Compound; Space group; Case; measured; Functional; Remark; Result
rhombohedral Ge1 O12 P3 Sb1; R-3, no. 148; -; -; r²SCAN; -; "density 3.78 g/cm³; energy above competing phases -3 meV/atom; cohesive energy 5.07 eV/atom"
orthorhombic Bi2 Cu3 O3 Se3 Y1; Pmmn, no. 59; -; -; r²SCAN; -; calculated band gap 1.16 eV
orthorhombic Cu₂O₃ (copper sesquioxide); Fdd2, no. 43; -; -; r²SCAN; -; "density 5.93 g/cm³; energy above competing phases 73 meV/atom; cohesive energy 3.81 eV/atom"
Ho2Hf2O7; Fd-3m; -; -; HSE; 4f levels left out; calculated band gap 4.55 eV
tetragonal TlTaO₃ (thallium tantalum oxide); P4mm, no. 99; -; -; r²SCAN+rVV10; -; volume 13.3 Å³ per atom
Ag3Cd2ScSn12Te18; P2/m; (110) surface; -; r²SCAN; -; surface energy 0.26 J/m²
orthorhombic P1 Sc1 Se1; Pnma, no. 62; -; -; GGA-PBEsol; -; "mean surface energy of the equilibrium shape 0.48 J/m²; share of the equilibrium shape on its main form of face 55 %; flatness of the equilibrium shape 2.84; elongation of the equilibrium shape 1.01; sphericity of the equilibrium shape 0.74; formation energy of a 5 nm particle -1.265 eV per atom"
tetragonal Cu2 Ga2 P4 Se4 Si3; P-4, no. 81; -; -; HSE; -; magnetic moment 0.00 μB per atom
hexagonal In1 S12 Se6 Ta1 W8; P6₃/mmc, no. 194; -; -; HSE; -; calculated band gap 1.91 eV
AgCuGa2O4; P-6m2; (21-30) surface; -; r²SCAN; -; surface energy 1.09 J/m²
orthorhombic Cu1 S4 Si8 Zr6; Cmcm, no. 63; -; -; r²SCAN; -; "density 5.04 g/cm³; energy above competing phases 12 meV/atom; cohesive energy 5.66 eV/atom; states at Fermi level 0.19 per eV per atom"
monoclinic KNa₂AuO₂ (potassium sodium gold oxide); C2/c, no. 15; -; KNa2AuO2 (Pnnm): volume = 18.71 Å³/atom (diffraction); r²SCAN; -; volume 18.9 Å³ per atom
tetragonal Ag1 Cu1 Ga1 In1 S4; I-4, no. 82; (101) slab, another cut; -; r²SCAN+rVV10; -; surface energy 0.65 J/m²
orthorhombic CuNi₄O₅ (copper nickel oxide); Pnnm, no. 58; (120) slab; -; r²SCAN+U; -; surface energy 1.27 J/m²
triclinic MnNi₁₅Cu₄ intermetallic; P-1, no. 2; -; -; r²SCAN; the magnetic order is undecided; magnetic moment 0.70 μB per atom
orthorhombic ZnBeTe₂ (zinc beryllium telluride); Cmmm, no. 65; (110) slab; -; r²SCAN; -; surface energy 0.22 J/m²